Calculated properties

GGA-PBE predicts that HfN (P63/mmc) (at 5 GPa, started as NiAs type) has a density of states within about 0.2 eV of the Fermi energy of 0.364 states/eV per atom.
GW (G0W0@LDA) gives trigonal CaMg2PBi (P3m1) (+1.2% isotropic strain within the (11-20) plane) a calculated minimum vertical band gap of 0.889 eV.
GGA-PBE predicts that hexagonal Al2LaB (P6_222) (ε_[11-20] = -2%, uniaxial) has a mean atomic volume of 18.7 Å^3/atom.
GGA-PBE gives FeSi-type RuSi (-2.25% biaxial strain parallel to (001), zero out-of-plane strain) a total energy per atom referenced to zero strain of 21.88 meV atom⁻¹ and a mean in-plane stress (negative in compression) of -11.97 GPa.
PBE+U gives CdMn2GeO5 (P4/nmm) a length of lattice vector a of 6.850 Å and a lattice parameter c of 5.056 Å.
rev-vdW-DF2 gives orthorhombic NbZrHf2O8 (Amm2) (remark: doubtful: the average over energy may be far from the value at the Fermi level itself, and can even change the other way) a density of states within about 0.4 eV of the Fermi energy of 0.304 states/eV per atom.
r²SCAN gives cubic NiCoV6 (Pm-3) (remark: doubtful: it includes the strain energy of another functional's geometry) a ΔEf of -0.16 eV atom⁻¹.
HSE predicts that trigonal ordered Mg0.125Zn0.875S0.75Se0.25 (P3m1) (+1.5% isotropic strain within the (0001) plane) has a calculated band gap Eg of 2.75 eV.
LDA predicts that PbMo6S8 Chevrel phase has a mean atomic volume of 17.9 Å^3/atom. In the lab, it shows a volume of 18.63 Å³/atom (diffraction).
GGA-PBEsol gives rhombohedral ordered Sc0.5In0.5N (R-3m) an elastic tensor component C13 of 98.38 GPa, an elastic tensor component C33 of 350.1 GPa and an elastic tensor component C44 of 86.95 GPa.
PBEsol0 predicts that rhombohedral Ge13Si (R3m) (+1.5% isotropic strain within the (10-10) plane) has a calculated band gap Eg of 1.07 eV.
GGA-PBE gives monoclinic MoTiN2 (C2/m) (+1.6% isotropic strain within the (100) plane) a calculated band gap Eg of 0.00 eV.